DFT results

- triclinic ordered Ta$_{0.25}$Nb$_{0.75}$P (space group P1, no. 1), Cm order: PBEsol average volume per atom 15.5 Å³ per atom
- monoclinic VCr$_{2}$GaO$_{6}$ (space group C2, no. 5): PBE+U formation enthalpy -2.36 eV atom⁻¹
- cubic RuW$_{7}$ (space group Im-3m, no. 229): r2SCAN N(E) within ~0.2 eV of E$_{F}$ 0.693 states/eV per atom
- Mo7RuN8 (space group P-3m1), -1.5% biaxial strain in the (0001) plane: r2SCAN N(E) within ~0.4 eV of E$_{F}$ 0.440 states/eV per atom
- titanium dioxide(B) (space group C2/m, no. 12): r2SCAN crystallographic density D$_{x}$ 3.699 g/cm3, average nearest-neighbor distance ⟨d$_{NN}$⟩ 1.856 angstrom, lattice parameter a 12.21 angstrom, b 3.744 angstrom, cell parameter along the c axis 6.560 angstrom, β (conventional cell) 107.0 deg [measured: density 3.73 g/cm³ (TiO2(B), monoclinic), a = 12.197, b = 3.754, c = 6.535 Å (on the paper's own axes)]
- Ni-diopside (CaNiSi$_{2}$O$_{6}$), +2% uniaxial strain along [001], other dimensions held: r2SCAN net magnetization 0.20 μB per atom
- tetragonal perovskite lead titanate: PBEsol formation enthalpy -2.39 eV atom⁻¹ [measured: formation enthalpy -1191 kJ/mol (single crystal, 298 K, Knudsen effusion mass spectrometry with DSC heat capacities)]
- hexagonal RhCu (space group P-6m2, no. 187): AM05 (remark: doubtful: it includes the strain energy of another functional's geometry) formation enthalpy 0.12 eV atom⁻¹
- CoNiGeSi (space group P21): PBEsol lattice parameter a 4.505 angstrom, b 4.526 angstrom, cell parameter along the c axis 4.518 angstrom, crystallographic density D$_{x}$ 7.874 g/cm3, average nearest-neighbor distance ⟨d$_{NN}$⟩ 2.335 angstrom, β (conventional cell) 90.79 deg
- trigonal Mo$_{3}$VS$_{7}$Se (space group P3m1, no. 156), -0.5% biaxial strain in the (0001) plane: rev-vdW-DF2 net magnetization 0.06 μB per atom
- orthorhombic WRe (space group Cmmm, no. 65), +2% biaxial strain in the (100) plane: PBE (remark: doubtful: differences from other cells or methods may come from unequal k-meshes, smearings or other settings) frequency of the lowest Γ-point optical mode (negative values denote imaginary frequencies) 87.51 1/cm
- orthorhombic Ga$_{2}$AlB$_{2}$N$_{5}$ (space group Imm2, no. 44), -1.2% biaxial strain in the (001) plane: rVV10 strain energy 3.415 meV/atom, mean in-plane stress σ$_{∥}$ (positive = tensile) -5.100 GPa
- zinc-blende beryllium selenide (space group F-43m, no. 216): r2SCAN computed energy gap 3.13 eV [measured: band gap 4.3 eV (adamantine, 300 K)]
- PtPdSi (space group F-43m): SevenNet-l3i5 (machine-learned potential) aggregate compressional wave velocity V$_{P}$ 4.678 km s⁻¹, polycrystalline transverse sound velocity 1.774 km s⁻¹, θ$_{D}$ from elastic constants 239.3 K
- monoclinic Co$_{3}$Pd (space group C2/m, no. 12): PBEsol N(E) within ~0.2 eV of E$_{F}$ 1.008 states/eV per atom, electron spin polarization in an energy window around E$_{F}$ -72.26 %, maximum local spin moment 1.732 μB
- rhombohedral ordered Cd$_{0.6}$Hg$_{0.4}$Te (space group R3m, no. 160), at 1.5 GPa: PBE lattice parameter a 4.636 angstrom, cell parameter along the c axis 56.61 angstrom, crystallographic density D$_{x}$ 6.509 g/cm3, average nearest-neighbor distance ⟨d$_{NN}$⟩ 2.834 angstrom, shortest Cd–neighbor distance in the first coordination shell 2.830 angstrom, largest Cd–ligand distance in the first coordination shell 2.835 angstrom
- orthorhombic AlB$_{2}$N$_{3}$ (space group Fmm2, no. 42): r2SCAN+rVV10 (remark: doubtful: it includes the strain energy of another functional's geometry) formation enthalpy -1.09 eV atom⁻¹
- PtAgCuAl (space group Pmmm): r2SCAN N(E) within ~0.2 eV of E$_{F}$ 0.339 states/eV per atom, mean Fermi velocity ⟨v$_{F}$⟩ 7.814 10⁵ m/s
- rhombohedral Y$_{3}$LuO$_{6}$ (space group R3, no. 146), +1.2% biaxial strain in the (0001) plane: PBE strain perpendicular to the (0001) plane -1.144 %
- BN (space group P-6m2): GFN1-xTB (tight binding) average volume per atom 9.3 Å³ per atom [measured: BN (F-43m): volume 5.91 Å³/atom (diffraction)]
- monoclinic Na$_{6}$SnWO$_{8}$ (space group P2, no. 3), -1.2% biaxial strain in the (001) plane: PBEsol (remark: doubtful) m$_{h}$* (harmonic average over directions) 2.595 m_0
- tetragonal Ba$_{3}$HfO$_{5}$ (space group I4/mcm, no. 140): LDA electron effective mass 1.07 m_0
- tetragonal InGa$_{2}$P$_{3}$ (space group I-4m2, no. 119), -1.2% uniaxial strain along [100]: rVV10 m$_{h}$* (harmonic average over directions) 0.176 m_0
- gallium telluride, 2D sheet: PBEsol average in-plane Young's modulus Y$_{2D}$ 58.76 N/m
- monoclinic ordered Mg$_{0.25}$Zn$_{0.75}$O (space group Pm, no. 6), +1.5% shear strain between [100] and [001]: PBE+D3 computed energy gap 1.26 eV [measured: Mg0.25Zn0.75O (alloy, wurtzite, P63mc): band gap 3.8 eV (film, 300 K, optical absorption)]
- rhombohedral bismuth selenide (space group R-3m, no. 166): r2SCAN N(E) within ~0.2 eV of E$_{F}$ 0.193 states/eV per atom
- cubic cesium lead bromide: AM05 electron effective mass 0.21 m_0
- orthorhombic K$_{4}$ZnP$_{2}$ (space group C222$_{1}$, no. 20), +4.5% biaxial strain in the (001) plane: PBEsol computed smallest valence-to-conduction band gap at the same k-point 0.998 eV
- orthorhombic ordered GaP$_{0.25}$As$_{0.75}$ (space group Amm2, no. 38): SevenNet-0 (machine-learned potential) arithmetic mean of the Voigt and Reuss shear moduli 28.54 GPa, VRH-averaged elastic modulus E 74.49 GPa, Poisson's ratio from the Hill-averaged bulk and shear moduli 0.305, H$_{V}$ (empirical estimate) 4.309 GPa, aggregate compressional wave velocity V$_{P}$ 4.587 km s⁻¹, polycrystalline transverse sound velocity 2.429 km s⁻¹
- sinoite (disilicon dinitride oxide): PBE average volume per atom 12.2 Å³ per atom [measured: volume 11.81 Å³/atom (diffraction)]
- CaMgPt6O8 (space group Pm-3), +3% biaxial strain in the (110) plane: PBE computed energy gap 0.00 eV
- rhombohedral CoB$_{2}$GeO$_{6}$ (space group R-3, no. 148): PBE+U maximum local spin moment 2.760 μB